Calculated properties

Task: estimate the DFT-r2SCAN result for Bi24Ta2O41 (No. 16).
Answer: cell volume per atom 17 Å³ per atom

Task: estimate the DFT-r2SCAN result for Ba4SnSb (I41/amd).
Answer: cell volume per atom 48 Å³ per atom

Task: estimate the r2SCAN+rVV10 result for β-indium monoselenide (No. 194).
Answer: cell volume per atom 29 Å³ per atom

Q: What does DFT-r2SCAN give for CsCl-type ZrRu?
A: The cell volume per atom is 17 Å³ per atom.
When it is measured, the volume is 17.16 Å³/atom (diffraction).

Q: What does DFT-r2SCAN give for Ti2TaTl (P4/mmm)?
A: The cell volume per atom is 19 Å³ per atom.

Q: What does DFT-HSE06 give for SrPo (Fm-3m)?
A: The cell volume per atom is 40 Å³ per atom.
Measurements on SrPo (Fm-3m) find a volume of 39.23 Å³/atom (diffraction).

Task: estimate the DFT-r2SCAN result for SrAl9ZrO15(BO3) (No. 173).
Answer: cell volume per atom 9 Å³ per atom

Task: estimate the DFT-r2SCAN result for SrFeTeO6 (C2).
Answer: cell volume per atom 14 Å³ per atom

Task: estimate the DFT-r2SCAN result for Fe2Co5Si (No. 55).
Answer: cell volume per atom 11 Å³ per atom

Q: What does DFT-r2SCAN give for Ca5Ge3 (No. 140)?
A: The cell volume per atom is 27 Å³ per atom.
In experiments on it, the volume is 27.69 Å³/atom (diffraction).

Q: What does DFT-r2SCAN give for Y6N5 (No. 12)?
A: The cell volume per atom is 16 Å³ per atom.

Q: What does DFT-r2SCAN give for Sc2RhAl (No. 123)?
A: The cell volume per atom is 18 Å³ per atom.

Q: What does DFT-r2SCAN give for Ag2HgGeSe4 (I-4)?
A: The cell volume per atom is 27 Å³ per atom.

Q: What does optB86b-vdW give for Li3In2 (No. 166)?
A: The cell volume per atom is 19 Å³ per atom.
As measured, it has a volume of 19.18 Å³/atom (diffraction).

Q: What does DFT-PBEsol give for Sc4TiN5 (No. 87)?
A: The cell volume per atom is 11 Å³ per atom.

Task: estimate the r2SCAN+U result for Ca3V10O25 (No. 1).
Answer: cell volume per atom 13 Å³ per atom

Task: estimate the DFT-r2SCAN result for CdAl2Se4 (Fd-3m).
Answer: cell volume per atom 23 Å³ per atom
In the lab, CdAl2Se4 (I-4) shows a volume of 25.20 Å³/atom (diffraction).

Q: What does DFT-r2SCAN give for Sr3Ga2N4 (No. 52)?
A: The cell volume per atom is 16 Å³ per atom.

Q: What does DFT-r2SCAN give for ScB4 (No. 127)?
A: The cell volume per atom is 9 Å³ per atom.

Q: What does r2SCAN+rVV10 give for CsLuCdTe3 (Cmcm)?
A: The cell volume per atom is 36 Å³ per atom.
Experimentally, CsLuCdTe3 (Cmcm) has a volume of 36.40 Å³/atom (293 K, diffraction).

Q: What does DFT-r2SCAN give for MoPt4 (No. 71)?
A: The cell volume per atom is 15 Å³ per atom.

Q: What does r2SCAN+rVV10 give for Rb3BiO3 (No. 198)?
A: The cell volume per atom is 23 Å³ per atom.

Task: estimate the DFT-r2SCAN result for TlNbO4 (No. 13).
Answer: cell volume per atom 13 Å³ per atom

Task: estimate the DFT-r2SCAN result for Ti2Si (No. 140).
Answer: cell volume per atom 16 Å³ per atom